Compound, Symmetry, System, Functional, Remark, Average volume per atom [Å³ per atom], experimental value
Ca5NbO6, C2/m, -, SevenNet-l3i5 (machine-learned potential), -, 13.5, -
monoclinic Ag2 In1, Cm, -, DFT-HSE06, -, 19.4, -
TiZrB4, P6/mmm, -, mBEEF, -, 9.3, -
trigonal Mg5 Te6 Zn1, P-31m, -, PET-MAD-S 1.6 (machine-learned potential), -, 26.0, -
PdNiF6, R-3, -, DFT-PBEsol, -, 11.7, -
trigonal As1 Cd1 Sb1, P3m1, -, r²SCAN+D4, -, 24.5, -
trigonal Ca1 Mn2 P2, P-3m1, -1.5% axial strain in the [0001] direction, DFT-r2SCAN, -, 17.6, -
Y2ZrP3, I4/mmm, -0.5% biaxial strain in the (001) plane, DFT-HSE06, -, 20.7, -
hexagonal cadmium(II) sulfide, -, +2% axial strain in the [0001] direction, optB88-vdW, -, 26.0, unstrained CdS (P63mc): volume 25.12 Å³/atom (diffraction)
orthorhombic beryllium silicon nitride, Pna21, under biaxial strain of -1.6% in the (001) plane, PET-OMat-S (machine-learned potential), -, 8.3, unstrained BeSiN2 (Pna21): volume 8.36 Å³/atom (diffraction)
rhombohedral Al1 Zn3, R-3m, -, DFT-HSE06, doubtful: it relaxed to a cell whose proportions differ from the given one's by over 8%, 15.7, -
L12 CrPt3, Pm-3m, -, SCAN+rVV10, -, 14.2, volume 14.52 Å³/atom (diffraction)
tetragonal Ca1 Cd1 Y1 Zn1, P4mm, -, DFT (LDA), -, 23.2, -
CsMgAs, C2/m, -, DFT-r2SCAN, -, 34.6, -
orthorhombic Ag1 Cu3, Cmmm, -, DFT-r2SCAN, -, 13.0, -
tetragonal Al1 Ga3 Ir4, P4/mmm, -, DFT-HSE06, -, 13.7, -